{"formula": "TaAs", "sg": "I4_1md", "xc": "MACE-MPA-0 (machine-learned potential)", "G_VRH [GPa]": 130.3, "VRH Young's modulus [GPa]": 321.1, "second-order elastic constant C11 [GPa]": 377.7, "second-order elastic constant C12 [GPa]": 153.8, "second-order elastic constant C13 [GPa]": 121.7, "second-order elastic constant C33 [GPa]": 276.5}
{"formula": "ordered CuGa0.5Al0.5S2", "sg": "I-4", "xc": "GGA-PBEsol", "formation energy from the elements [eV/atom]": -0.73}
{"formula": "Mo3LiO4", "sg": "Cmmm", "case": "at p = 20 GPa", "xc": "r²SCAN", "mean density of states in a window of roughly ±0.2 eV centred on E_F [states/eV per atom]": 0.390}
{"formula": "SnVS2Se2", "sg": "P3m1", "case": "+1.6% biaxial strain parallel to (0001)", "xc": "DFT-LDA", "net magnetic moment μ [μB/atom]": 0.17}
{"formula": "Sr2TiSnO6", "sg": "I4/m", "xc": "TASK", "calculated band gap [eV]": 4.03}
{"formula": "Cd2Zn3MgO6", "sg": "Cm", "case": "-1% biaxial strain parallel to (100)", "xc": "GGA-PBE", "calculated band gap [eV]": 0.57}
{"formula": "Mn2Fe4HgGe", "sg": "R-3m", "xc": "SevenNet-l3i5 (machine-learned potential)", "remark": "not the ground state; doubtful: it relaxed to a cell whose proportions differ from the given one's by over 8%", "bulk modulus B_0 [GPa]": 160}
{"formula": "Zn2TiSnO6", "sg": "R3", "case": "+1.5% uniaxial strain along [0001]", "xc": "vdW-DF2", "remark": "doubtful", "hole effective mass m_h* harmonically averaged over directions [m_e]": 3.601}
{"formula": "HfSiC2", "sg": "P-4m2", "xc": "SevenNet-l3i5 (machine-learned potential)", "remark": "doubtful: it relaxed to a cell whose proportions differ from the given one's by over 8%", "second-order elastic constant C44 [GPa]": 31.52}
{"formula": "CoRuTaTi", "sg": "P4mm", "xc": "r²SCAN", "formation energy from the elements [eV/atom]": -0.48}
{"formula": "In2AlGaS6", "sg": "P1", "xc": "SevenNet-l3i5 (machine-learned potential)", "cell volume per atom [A^3/atom]": 25.6}
{"formula": "β-GaAlO3", "sg": "C2/m", "xc": "GGA-PBEsol", "hole effective mass m_h* harmonically averaged over directions [m_e]": 3.617}
{"formula": "HgZnC2O6", "sg": "R-3", "xc": "revPBE", "remark": "doubtful: it includes the strain energy of another functional's geometry", "formation energy from the elements [eV/atom]": -1.13}
{"formula": "Ca2PbMnO6", "sg": "I4/m", "xc": "PET-OMat-S (machine-learned potential)", "remark": "without LO-TO splitting", "highest-frequency Γ mode without LO–TO splitting [1/cm]": 651}
{"formula": "β-Si3N4", "sg": "P6_3/m", "case": "-2.4% biaxial strain parallel to (0001)", "xc": "MACE-MPA-0+D3(BJ) (machine-learned potential)", "cell volume per atom [A^3/atom]": 10.1, "observed": "unstrained Si3N4 (P63/m): volume 10.42 Å³/atom (diffraction)"}
{"formula": "WRb2O4", "sg": "C2/m", "case": "+2.25% biaxial strain parallel to (001)", "xc": "GGA-PBEsol", "strain-induced change in total energy [meV per atom]": 2.889, "mean in-plane stress σ_∥ (positive = tensile) [GPa]": 1.124}
{"formula": "BaPtSb", "sg": "P-6m2", "xc": "RPBE", "remark": "doubtful: it includes the strain energy of another functional's geometry", "formation energy from the elements [eV/atom]": -0.90}
{"formula": "Cr3Si", "sg": "Fm-3m", "xc": "GGA-PBE", "remark": "doubtful", "mean density of states in a window of roughly ±0.2 eV centred on E_F [states/eV per atom]": 0.707, "mean Fermi velocity ⟨v_F⟩ [10⁵ m/s]": 2.504, "degree of spin polarisation around E_F [%]": -35.74, "largest on-site spin moment [μB]": 1.302}
{"formula": "GaCuMg4O6", "sg": "P2/m", "case": "at p = 8 GPa", "xc": "SevenNet-l3i5 (machine-learned potential)", "cell volume per atom [A^3/atom]": 9.4}
{"formula": "Ba2PbZrO6", "sg": "P4/mmm", "xc": "r²SCAN+rVV10", "remark": "doubtful", "hole effective mass m_h* harmonically averaged over directions [m_e]": 1.227}
{"formula": "ordered Ga0.4In0.2Al0.4N", "sg": "R3m", "case": "+1% biaxial strain parallel to (0001)", "xc": "SevenNet-l3i5 (machine-learned potential)", "cell volume per atom [A^3/atom]": 10.0}
{"formula": "anatase-type ZrO2", "sg": "I4_1/amd", "xc": "r²SCAN", "remark": "doubtful", "hole effective mass m_h* harmonically averaged over directions [m_e]": 1.916}
{"formula": "CrNaSe2", "sg": "R-3m", "case": "+1% biaxial strain parallel to (0001)", "xc": "DFT-LDA", "net magnetic moment μ [μB/atom]": 0.75, "observed": "unstrained CrNaSe2 (R-3m): saturation moment per atom 0.75 μB (single crystal, in a saturating field, 2 K, SQUID magnetometry)"}
{"formula": "ReMoS4", "sg": "P-6m2", "case": "at p = 4 GPa", "xc": "PBE+D3(BJ)", "ΔV/V_0 [%]": -5.626}